First-principles data

With r²SCAN+D4, we obtain for WO3N (I4mm) a formation energy per atom of -1.74 eV/atom.
With HSE06, we obtain for Hg2Zn2(SO4)3 (C2/c) a calculated band-gap energy of 4.08 eV.
With r²SCAN+rVV10 with independent particles and r²SCAN+rVV10's gap, where absorption reaches 1 per μm, we obtain for SnSeS (P2/m) (remark: by direct transitions alone, 0.63 eV above the indirect gap) an E(α = 1 μm⁻¹) of 1.70 eV.
Calculations on SrTa2O6 (P-31m) with r²SCAN+rVV10 yield a formation energy per atom of -3.29 eV/atom.
With r2SCAN, we obtain for LiMg2In2 (Immm) a formation energy per atom of -0.21 eV/atom.
With HSE06, we obtain for KLaTe2 (P-3m1) a calculated minimum direct band gap of 2.81 eV.
Experiment gives PbI2 (hexagonal, layered, P-3m1) a density of 6.2 g/cm³. Calculations on PbI2 (P4/nmm) with rev-vdW-DF2 yield a D_calc of 6.64 g/cm^3 and a decomposition energy (negative if stable) of 136 meV/atom.
Calculations on CrTi2Te4 (C2/m) with r²SCAN+rVV10 yield a formation energy per atom of -0.75 eV/atom.
With PBEsol, Reuss's bound at 300 K, we obtain for ordered Sr0.5Ca0.5Tl7 (P4/mmm) a BR (300 K, PBEsol) of 31.2 GPa.
Calculations on AgLuTe2 (P-42_1m) with r2SCAN yield a magnetization M of 0.00 μB/atom.
Calculations on KRuHgAs (P4/nmm) with r2SCAN yield a cell volume per atom of 26.1 Å^3/atom.
With optB86b-vdW, we obtain for Al3PS3 (Pmm2) a formation energy per atom of -0.99 eV/atom.
In experiments on PtSe2 (1T, P-3m1), the band gap is 0.62 eV (film, bilayer, scanning tunneling spectroscopy). Calculations on PtSe2 (P-3m1) with r2SCAN yield a calculated band-gap energy of 0.55 eV.
With r2SCAN, we obtain for Zn2(PO4)(OH) (Pnnm) a formation energy per atom of -1.92 eV/atom.
With DD-r²SCANH with spin-orbit coupling, we obtain for rhombohedral CsGeBr3 a difference between the lowest direct and fundamental band gaps (E_dir − Eg) in DD-r2SCANH of 0.00 eV.
In experiments on CaGaSiH (P3m1), the volume is 17.26 Å³/atom (diffraction). Calculations on CaGaSiH (P3m1) with r²SCAN+rVV10 yield a cell volume per atom of 16.8 Å^3/atom.
With r²SCAN+rVV10, we obtain for CsSn2I5 (I4/mcm) a formation energy per atom of -0.86 eV/atom.
Calculations on KAgI2 (Cmc2_1) (gap: HSE06, wavelength: 589, thickness: 500) with r²SCAN+rVV10 yield a calculated Kane energy parameter of the lowest vertical band-to-band transition of 2.07 eV.
Calculations on LaSn2 (Cmmm) with PBEsol yield a ξ_clean of 731 nm, a product λ⟨ω²⟩ of EPC constant and mean square phonon frequency of 61 meV², a clean-limit London penetration depth of 55 nm and an ω_log of 8.5 meV.
As measured, KAl(SO4)2 (P321) has a refractive index of 1.545 (at 589 nm, only one index listed). Calculations on KAl(SO4)2 (P-3) with r²SCAN, of the electrons alone, at long wavelengths yield a RI of 1.537 and a linear birefringence of 0.008.
With r2SCAN, we obtain for CaZnNCl (P6_3mc) a formation energy per atom of -1.22 eV/atom.
Calculations on Zn3F7 (Pmmm) with PBEsol yield a magnetization M of 0.00 μB/atom.
With PBEsol, fully quasi-harmonic, we obtain for NaTmTl2 (Fm-3m) a mean linear thermal expansion coefficient at room temperature (full QHA, PBEsol) of 21.8 10⁻⁶/K.
Calculations on Ba2AsBr (R-3m) with r²SCAN+rVV10 yield a calculated band-gap energy of 1.34 eV.
With r2SCAN, we obtain for NbOCl3 (P-42_1m) a high-frequency relative permittivity of 3.85.
With r²SCAN, from the optical spectrum, we obtain for In4NbMoS4 (Pm) (wavelength: 633, thickness: 10) a free-carrier plasma frequency ωp of 5.92 eV.
With HSE06, we obtain for BaSrBiTaO6 (P2_1) a calculated minimum direct band gap of 4.05 eV, a calculated band gap with SOC of 3.50 eV, a D_calc of 7.69 g/cm^3 and a decomposition energy (negative if stable) of 35 meV/atom.
Experiment gives LaOBr (tetragonal layered, P4/nmm) a static permittivity of 9 (nanostructure, along c, 300 K, Dirac point shift in dual-gated graphene field-effect devices). Calculations on LaOBr (P4/nmm) with PBEsol yield a static dielectric constant of 15.4.
With PBEsol, we obtain for PdAsH (Imma) a magnetization M of 0.00 μB/atom.
Calculations on ordered CoAs0.75P2.25 (R3) with HSE06 yield a calculated band-gap energy of 0.28 eV.
Calculations on Mg2PtCd (Fm-3m) with r2SCAN yield a width of the photon-energy range with indefinite permittivity of 0.00 eV, a C* (CIE L*C*h) of 6, a lightness in CIE L*a*b* colour space of 90, a colour coordinate a* of -6, a b* of 1 and a minimum ħω_p over polarizations of 7.79 eV.
Calculations on Ca6HgSI6Cl6 (R-3) with r2SCAN yield a D_calc of 3.69 g/cm^3, a decomposition energy (negative if stable) of 61 meV/atom and a cohesive energy of 3.60 eV/atom.